Computed values

We ran DFT (LDA) on the (10-10) face of Ag2F (#164) (10.0 Å slab) and found that its density of electronic states g(E) within roughly 0.2 eV on either side of the Fermi level is 0.109 states/eV per atom.
We ran DFT-PBE on an Al dopant on a Ge site in Si2GeO6 (#5) (1 out of 4) and found that its lattice parameter a is 8.942 Å, its b-axis lattice constant is 5.016 Å, its unit cell dimension c is 5.599 Å, its average of the 4 shortest interatomic distances from the doping site is 1.749 Å and its change in average atomic volume is 2.203 %.
We ran DFT-HSE06 on the (110) face of zincblende BP (12.8 Å slab) and found that its theoretical lowest direct band-gap energy E_dir is 2.348 eV. Experimentally, BP (F-43m) has a smallest direct gap of 4.25 eV (film, photo- and electroreflectance).
When neutral C on the N site in Ti3CN2 (#164) (relative to the pure elements, supercell of 24 atoms) is calculated with DFT-PBE, the ΔE_f is 1.5 eV.
When a Mn dopant on a Cu site in Cu2O (#134) ((001)-oriented, in-plane biaxial strain of -1.5%, 1 of 16 sites doped) is calculated with DFT-HSE06, the theoretical widest DOS gap near the Fermi level E_F is 0.936 eV, the theoretical occupied-unoccupied gap is 0.505 eV, the total magnetization of the cell is 4 μ_B and the maximum local spin moment is 3.473 μ_B. Measurements on undoped Cu2O (cubic, Pn-3m) find a band gap of 2.17 eV (298 K).
When the (100) face of Cu2NbTi (#10) (9.6 Å slab) is calculated with PW91 (remark: doubtful: it includes the strain energy of another functional's geometry), the surface formation energy is 2.1 J/m^2.
We ran WC on ScAlZnO4 (R3m) and found that its theoretical band gap is 3.3 eV.
We ran PET-MAD-S 1.6 (machine-learned potential) on the (001) face of V2Ta3C5 (#71) (23.0 Å slab) and found that its surface formation energy is 3.7 J/m^2.
When MgCaSi (#216) is calculated with PBE0 (remark: doubtful: it includes the strain energy of another functional's geometry), the mixing energy relative to Mg2Si and Ca2Si in the Fm-3m structure is -49.95 meV per atom.
We ran DFT-PBEsol on ordered Si0.5Ge0.25Sn0.25 (#160) and found that its lattice parameter a is 4.064 Å, its unit cell dimension c is 20.11 Å, its crystal density is 4.288 g cm⁻³, its mean distance to the closest neighbouring atom is 2.446 Å and its closest contact distance among atoms other than hydrogen is 2.389 Å.
We ran DFT-PBE on CoFe4 (#87) and found that its density of electronic states g(E) within roughly 0.2 eV on either side of the Fermi level is 0.592 states/eV per atom, its spin polarization P close to the Fermi level is 7.91 % and its maximum local spin moment is 2.546 μ_B.
When the (100) face of NiFeMn (#107) (6.1 Å slab) is calculated with DFT-PBEsol (remark: doubtful), the electron work function is 4.3 eV.